Simulation summary

Crystal, Space group, System, Functional, Remark, Result, observed
BaCoSO, P21/m, -, r²SCAN, -, computed widest DOS gap near the Fermi level EF 1.296 eV; computed energy gap between occupied and unoccupied states 1.296 eV, "BaCoSO (Cmcm): band gap = 1.3 eV (single crystal, 295 K, optical conductivity from reflectance)"
MgRu2Ge2, I4/mmm, "Os at the Ru position, 1 out of 10", GGA-PBEsol, -, electronic DOS in a window of about ±0.4 eV centered on the Fermi energy 0.380 states/eV per atom, -
SrCaMnSe3, Cmcm, "P at the Se position (6-fold site), 1 out of 18", r²SCAN+rVV10, not the ground state, total spin magnetic moment of the cell 29 Bohr magnetons; max. atomic spin moment ms 4.319 Bohr magnetons, -
Sc2RhZn, Fm-3m, "(110) surface, 6.9 Å film", PET-MAD-S 1.6 (machine-learned potential), -, surface energy σ 1.46 J m⁻², -
ScZr3Sn2, P-4m2, "Sb substituting for Sn, 1 in 8", HSE, -, electronic DOS in a window of about ±0.4 eV centered on the Fermi energy 0.644 states/eV per atom, -
orthorhombic platinum silicide, Pnma, "Li at the Pt position, 1 out of 16", r²SCAN, -, "a 5.578 Å; b lattice parameter 3.579 Å; cell length c 5.999 Å; doped-site bond distance d_avg, averaged over the 10 nearest neighbours 2.625 Å; ΔV_atom/V_atom -0.686 %", -
Y6Au4AlGa, I4/mmm, -, HSE12+SOC, -, computed electronic band gap 0.00 eV, -
Si4GeSn3, Pmm2, "neutral missing Ge atom, relative to the pure elements, supercell of 32 atoms", vdW-DF3-opt1, doubtful: it includes the strain energy of another functional's geometry, formation energy 1.63 eV, -
Ge2Si7C, Cm, -, HSE, -, computed electronic band gap 0.00 eV, -
MgYNiCu, F-43m, "In at the Mg position, 1 out of 8", r²SCAN+rVV10, -, electronic DOS in a window of about ±0.4 eV centered on the Fermi energy 0.641 states/eV per atom, -
AlB2P3, P63mc, "Ga at the B position (site 2 of 2), 1 out of 16", DFT-LDA, -, computed energy gap between occupied and unoccupied states 0.192 eV, -
BaPb3 (0001), R-3m, d_slab = 14.3 Å, GGA-PBEsol, -, electronic DOS in a window of about ±0.2 eV centered on the Fermi energy 0.455 states/eV per atom, -
K3Sb2, C2/c, -, r²SCAN, -, volume per atom 39.3 A^3/atom, -
InGa4PAs4, R3m, -, HSE, -, computed smallest valence-to-conduction band gap at the same k-point 0.875 eV, -
Ba3Ag2Sn2, -, "thin film exposing the (001) face, thickness ≈ 8 Å, indices referred to the ordered cell, Si substituted for the outermost Sn", GGA-PBEsol, -, WF 2.37 eV, -
Y10Sn3As3, P-62m, "neutral antisite As on the Sn sublattice, simulation box of 32 atoms", r²SCAN+D3(BJ), -, electronic DOS in a window of about ±0.4 eV centered on the Fermi energy 0.664 states/eV per atom, -
EuCo2P2, I4/mmm, "Ni substituting for Co, 1 in 10", GGA-PBEsol, -, electronic DOS in a window of about ±0.4 eV centered on the Fermi energy 1.522 states/eV per atom; electron spin polarization in an energy window around EF 60.21 %; total spin magnetic moment of the cell 39.64 Bohr magnetons; max. atomic spin moment ms 6.578 Bohr magnetons, -
Ta5Mn4Rh (101), P4/mmm, d_slab = 11.8 Å, GGA-PBEsol, -, computed electronic band gap 0.00 eV, -
BaMgBiH (11-20), P3m1, d_slab = 4.8 Å, GGA-PBEsol, -, surface energy σ 0.66 J m⁻², -
CeAl2Ge2 (10-11), P-3m1, d_slab = 9.7 Å, DFT-LDA, doubtful: it includes the strain energy of another functional's geometry, surface energy σ 0.87 J m⁻², -
Mo3Ni2N, P4132, "neutral interstitial C atom, relative to the pure elements, supercell of 24 atoms", SevenNet-0 (machine-learned potential), -, formation energy 0.99 eV, -
V3PO7, -, "thin film exposing the (11-20) face, thickness t ≈ 8 Å (ordered-cell indices)", GGA-PBEsol, -, magnetic moment per atom 0.55 μ_B/atom, -
HgAsP (11-20), P3m1, d_slab = 5.2 Å, HISS, -, ionization potential 4.91 eV, -
Cu7Al3 (110), C2/m, d_slab = 3.6 Å, HSE, doubtful: it includes the strain energy of another functional's geometry, surface energy σ 1.43 J m⁻², -
Ru4Ir, P-6m2, "Pd substituting for Ru (site 1 of 5), 12.5% Pd", r²SCAN, -, electronic DOS in a window of about ±0.4 eV centered on the Fermi energy 0.881 states/eV per atom, -
Ga4TeSeS2, Pm, -, GW (G₀W₀@r²SCAN), -, computed smallest valence-to-conduction band gap at the same k-point 2.134 eV, -
CaRuRhC2, I-4m2, -, GGA-PBEsol, -, electronic DOS in a window of about ±0.2 eV centered on the Fermi energy 0.349 states/eV per atom; Voigt–Reuss–Hill shear modulus 53.24 GPa; Hill-averaged Young's modulus 139.8 GPa; C11 309.3 GPa; C12 165.1 GPa; C13 43.03 GPa, -
LiSrAs, Pnma, "(010) surface, 11.2 Å film", sX-LDA, -, computed electronic band gap 1.21 eV, -
Ti3MoCo2, Cmmm, -, optPBE-vdW, -, electronic DOS in a window of about ±0.4 eV centered on the Fermi energy 0.830 states/eV per atom; electron spin polarization in an energy window around EF 2.26 %; max. atomic spin moment ms 0.517 Bohr magnetons, -
Ba2UCuO6 (100), I4/m, d_slab = 5.7 Å, HSE, -, magnetic moment per atom 0.10 μ_B/atom, -
CaPdCuGa (11-20), R3m, d_slab = 4.3 Å, r²SCAN+SOC, -, electronic DOS in a window of about ±0.2 eV centered on the Fermi energy 0.267 states/eV per atom, -
Ba4SrGaAl5, P-6m2, "neutral missing Ga atom, simulation box of 44 atoms", r²SCAN+SOC, -, electronic DOS in a window of about ±0.4 eV centered on the Fermi energy 0.560 states/eV per atom, -